Computed values

[PET-MAD-S 1.6 (machine-learned potential)] SrCuSb in P63/mmc: ΔHf = -0.8 eV atom⁻¹
[rev-vdW-DF2] Zr3PtS6Se2 in P3m1: ΔHf = -1.3 eV atom⁻¹
[DFT-LDA] L21 Co2FeSi: ΔHf = -0.4 eV atom⁻¹ [experimental value: formation enthalpy = -154 kJ/mol (powder, 298 K, high-temperature direct synthesis calorimetry)]
[r2SCAN+D3(BJ)-ATM] Ti2NbRuN4 in P-6m2: ΔHf = -1.0 eV atom⁻¹
[OFR2] CuNi2AuIn2 in Cmmm (remark: doubtful: it includes the strain energy of another functional's geometry): ΔHf = 0.0 eV atom⁻¹
[rev-vdW-DF2] Hf3SnSe8 in R-3m: ΔHf = -1.0 eV atom⁻¹
[LAK] Sc2NbAs3 in I4/mmm (remark: doubtful: it includes the strain energy of another functional's geometry): ΔHf = -1.0 eV atom⁻¹
[r2SCAN+D3(BJ)] BaAgCuSe2 in Cmme (remark: doubtful: it includes the strain energy of another functional's geometry): ΔHf = -1.0 eV atom⁻¹
[r2SCAN meta-GGA] Ag2InGaS4 in P-3m1: ΔHf = -0.5 eV atom⁻¹
[MACE-MPA-0 (machine-learned potential)] Ba2RhZnSe6 in Fm-3m: ΔHf = -0.8 eV atom⁻¹
[DFT (PBEsol)] ordered Sn0.25Ge0.125Si0.625 in Amm2: ΔHf = 0.1 eV atom⁻¹
[MACE-MPA-0 (machine-learned potential)] CaHfPb2O6 in F-43m: ΔHf = -2.2 eV atom⁻¹
[r2SCAN+D3(BJ)] ZrTe2 in R-3m: ΔHf = -1.0 eV atom⁻¹ [experimental value: ZrTe2 (P-3m1): formation enthalpy = -294.1 kJ/mol (powder, 298.15 K, fluorine combustion calorimetry)]
[MACE-MPA-0 (machine-learned potential)] NaBiPb2O6 in P4mm: ΔHf = -1.2 eV atom⁻¹
[DFT-LDA] Co6NiTa2Si2 in P3m1 (remark: doubtful: it includes the strain energy of another functional's geometry): ΔHf = -0.3 eV atom⁻¹
[r2SCAN meta-GGA] Pb3ZrHf2O9 in Cm: ΔHf = -2.8 eV atom⁻¹